Simulation summary

| Compound | Space group | expt. | Functional | V/N [Å3/atom] |
|---|---|---|---|---|
| Cs4PbCd3Cl12 | #229 | - | r2SCAN+rVV10 | 30.1 |
| Hf3ZrN | Pm-3m | - | r2SCAN meta-GGA | 18.3 |
| Ag4Sb3S8 | #166 | - | r2SCAN meta-GGA | 22.5 |
| SrCaIrZn | #160 | - | r2SCAN+rVV10 | 29.8 |
| La3Co4P4 | #71 | - | r2SCAN meta-GGA | 17.1 |
| Lu5Sn3O | #193 | - | r2SCAN meta-GGA | 22.4 |
| Na2ZrMo3O12 | #15 | volume 12.60 Å³/atom (diffraction) | r2SCAN meta-GGA | 12.5 |
| Pt2AgGa | #123 | - | r2SCAN meta-GGA | 15.4 |
| BiIn2RuO8 | #65 | - | r2SCAN meta-GGA | 12.6 |
| C18H8B2N4S4 | #2 | volume 13.07 Å³/atom (173 K, diffraction) | r2SCAN+rVV10 | 12.4 |
| Pb8O5(AsO4)2 | #12 | volume 17.71 Å³/atom (diffraction) | r2SCAN meta-GGA | 18.1 |
| La8Sn3Sb3 | C2 | - | r2SCAN+rVV10 | 33.0 |
| CsBa2NpO5 | #71 | - | r2SCAN meta-GGA | 20.1 |
| Y8CP3Se3 | R-3m | - | r2SCAN meta-GGA | 24.1 |
| SrCl2F8 | #97 | - | r2SCAN meta-GGA | 15.9 |
| SrAu4Ge3 | P4/mmm | - | r2SCAN meta-GGA | 20.8 |
| AmPt | #63 | - | r2SCAN meta-GGA | 23.6 |
| Ti2RuRh9 | #123 | - | r2SCAN meta-GGA | 13.9 |
| Rb4NiF6 | #167 | - | r2SCAN+U | 18.8 |
| Cu6TiTaS8 | #115 | - | r2SCAN meta-GGA | 20.6 |
| SrSc2Pd3 | P4/mmm | - | r2SCAN meta-GGA | 20.2 |
| MgZrRh2 | P4/mmm | - | r2SCAN meta-GGA | 16.1 |
| Y4Sb2AsSe | #10 | - | r2SCAN+rVV10 | 26.7 |
| Ir3Au2In8 | #65 | - | r2SCAN meta-GGA | 20.8 |
| Hf4AsP3 | R-3m | - | r2SCAN meta-GGA | 18.3 |
| AgV2Cl8 | #12 | - | r2SCAN+U+rVV10 | 26.9 |
| Sr2GaRhO5 | Cmc21 | - | r2SCAN meta-GGA | 12.8 |
| Sr3LaCu4O8 | #26 | - | r2SCAN+U | 13.9 |
| SmPdTl | #189 | volume 22.42 Å³/atom (diffraction) | r2SCAN meta-GGA | 22.9 |
| CaPtP | #109 | - | r2SCAN meta-GGA | 19.5 |
| Cs2HPO4·2H2O | #14 | volume 13.44 Å³/atom (100 K, diffraction) | r2SCAN meta-GGA | 13.6 |
| Ir6Sn2B | Fm-3m | - | r2SCAN meta-GGA | 14.6 |